Computed values

[SevenNet-l3i5 (machine-learned potential)] tetragonal Bi2OSeCl2 (P-4m2, No. 115), lattice fixed to that of Bi2OSCl2: lowest q = 0 optical phonon frequency ν_opt (minus sign if imaginary) = -95.52 1/cm
[vdW-DF] monoclinic GeSiO4 (C2, No. 5): formation enthalpy = -2.2 eV atom⁻¹
[HSE06@PBE] spinel MgRh2O4, uniaxial strain ε = -3% along [001] (remark: doubtful: the step to a band edge, which was taken from another method's bands, may not hold here): calculated energy gap = 2.8 eV
[MACE-MPA-0 (machine-learned potential)] tetragonal hafnium dioxide, (001) in-plane biaxial strain of -1%: strain energy Es = 4.155 meV/atom, avg. in-plane stress (+ = tension) = -6.012 GPa
[GGA-PBE] tetragonal Sr2HfNbO6 (P4/mmm, No. 123): mean density of states in a window of roughly ±0.2 eV centred on EF = 0.229 states/eV per atom
[revPBE] orthorhombic Mg2SSe (Pmn21, No. 31): calculated direct gap Eg,dir = 2.681 eV
[SevenNet-l3i5 (machine-learned potential)] TiMo2NiGe8 (Pm), -1% biaxial strain in the (010) plane: strain energy Es = 1.144 meV/atom, avg. in-plane stress (+ = tension) = -1.091 GPa
[r²SCAN] monoclinic Cu2InGaO4 (C2/m, No. 12), uniaxial strain ε = -2% along [001]: distance from gallium to the furthest atom in its first coordination sphere = 2.041 Å, mean lateral strain ε_lat = 0.529 %
[rSCAN] monoclinic HfW2TaSi4 (Pm, No. 6): mean density of states in a window of roughly ±0.4 eV centred on EF = 0.438 states/eV per atom
[LDA] BeHgF3 (Pm-3m): mean density of states in a window of roughly ±0.2 eV centred on EF = 0.335 states/eV per atom
[LDA] Ag4I3Cl (Pm-3m) (remark: doubtful): longitudinal sound speed in the polycrystalline material = 3.281 km s⁻¹, polycrystalline shear wave velocity = 1.419 km s⁻¹, Debye temperature derived from elastic moduli = 164.8 K
[r²SCAN] delta′-niobium mononitride (P63/mmc, No. 194): volume per atom = 11 Å³/atom [lab value: volume = 10.55 Å³/atom (diffraction)]
[GGA-PBEsol] orthorhombic Ga3SbAs2 (Imm2, No. 44): ρ = 5.428 g/cm³, avg. NN distance rNN = 2.480 Å, lattice parameter along the a axis = 4.109 Å, cell parameter along the b axis = 12.32 Å, cell length c = 5.809 Å, ⟨d⟩ from the Sb site to its 4 NNs = 2.619 Å
[r²SCAN] Ru (Im-3m): mean density of states in a window of roughly ±0.2 eV centred on EF = 1.848 states/eV per atom, average electron speed at the Fermi level = 3.906 10⁵ m/s
[revPBE] tetragonal Sr3HfSnO7 (I4mm, No. 107): harmonic mean of the directional hole effective masses = 1.387 mₑ
[GGA-PBE] Li2TlPb (Fm-3m), on the lattice of Li2CdPb (remark: doubtful): mean density of states in a window of roughly ±0.2 eV centred on EF = 0.413 states/eV per atom, average electron speed at the Fermi level = 10.80 10⁵ m/s
[GGA-PBE] Hf2Au3In3 (Amm2) (remark: doubtful: it includes the strain energy of another functional's geometry): formation enthalpy = -0.2 eV atom⁻¹
[r²SCAN] tetragonal In2NiF4 (I4/mmm, No. 139) (remark: not the ground state): volume per atom = 17 Å³/atom
[GGA-PBEsol] trigonal S2MoO9 (P-3m1, No. 164) (remark: doubtful): mean density of states in a window of roughly ±0.4 eV centred on EF = 0.207 states/eV per atom
[PBE+D3(BJ)] trigonal TiZr2S4Se2 (P-3m1, No. 164): ρ = 4.480 g/cm³, avg. NN distance rNN = 2.538 Å, lattice parameter along the a axis = 3.583 Å, cell length c = 17.22 Å, ⟨d⟩ from the Zr site to its 6 NNs = 2.599 Å
[r2SCAN+D3(BJ)] monoclinic HfNbSe4 (P2/m, No. 10), P = 1 GPa: volume per atom = 23 Å³/atom
[PBE+D3] hexagonal Al2NP (P-6m2, No. 187): calculated direct gap Eg,dir = 0.768 eV
[GGA-PBEsol] alpha-silicon nitride, (0001) in-plane biaxial strain of +1% (remark: doubtful): harmonic mean of the directional hole effective masses = 1.329 mₑ
[GGA-PBEsol] orthorhombic ScNbP2 (Pmc21, No. 26): mean density of states in a window of roughly ±0.4 eV centred on EF = 0.541 states/eV per atom